{"compound": "Sc6TeO12", "space_group": "R-3", "method": "r2SCAN meta-GGA", "mean atomic volume [Å3/atom]": 11.4}
{"compound": "Y₂Be₂SiO₇", "space_group": "P2₁, No. 4", "method": "r2SCAN meta-GGA", "mean atomic volume [Å3/atom]": 10.6, "lab value": "Y2Be2SiO7 (P-421m): volume 10.50 Å³/atom (diffraction)"}
{"compound": "cesium vanadium nitride CsVN₂", "space_group": "Fd3̄m, No. 227", "method": "r²SCAN+rVV10", "mean atomic volume [Å3/atom]": 17.8}
{"compound": "radium hafnium nitride RaHfN₂", "space_group": "Pna2₁, No. 33", "method": "r2SCAN meta-GGA", "mean atomic volume [Å3/atom]": 20.7}
{"compound": "AgPt4Te4", "space_group": "P-3m1", "method": "r²SCAN+D4", "mean atomic volume [Å3/atom]": 22.3}
{"compound": "Y3Os3Ga8", "space_group": "Pm-3m", "method": "r2SCAN meta-GGA", "mean atomic volume [Å3/atom]": 18.7}
{"compound": "BeIn₁₅As₁₅S", "space_group": "R3m, No. 160", "method": "HSEsol", "mean atomic volume [Å3/atom]": 26.7}
{"compound": "LiAsTeO6", "space_group": "P-31c", "method": "r2SCAN meta-GGA", "mean atomic volume [Å3/atom]": 11.2}
{"compound": "chromium boride Cr₃B₅", "space_group": "P6̄2m, No. 189", "method": "r2SCAN meta-GGA", "mean atomic volume [Å3/atom]": 7.7}
{"compound": "Li₂CaLuMgAlN₄", "space_group": "P2₁/m, No. 11", "method": "r2SCAN meta-GGA", "mean atomic volume [Å3/atom]": 11.5}
{"compound": "praseodymium silver telluride PrAgTe₂", "space_group": "P4̄2₁m, No. 113", "method": "r²SCAN+rVV10", "mean atomic volume [Å3/atom]": 31.8}
{"compound": "LiBaAgGeS₄", "space_group": "P4̄2₁m, No. 113", "method": "r²SCAN+rVV10", "mean atomic volume [Å3/atom]": 22.7}
{"compound": "Ta5NbC6", "space_group": "C2/m", "method": "r2SCAN meta-GGA", "mean atomic volume [Å3/atom]": 11.1}
{"compound": "copper zinc scandium oxide CuZnScO₃", "space_group": "R3m, No. 160", "method": "r2SCAN meta-GGA", "mean atomic volume [Å3/atom]": 12.4}
{"compound": "LuTi30C31", "space_group": "R-3", "method": "GGA-PBEsol", "mean atomic volume [Å3/atom]": 10.0}
{"compound": "aluminum chromium tantalum oxide AlCrTa₂O₈", "space_group": "Cmm2, No. 35", "method": "PBE0", "mean atomic volume [Å3/atom]": 10.6}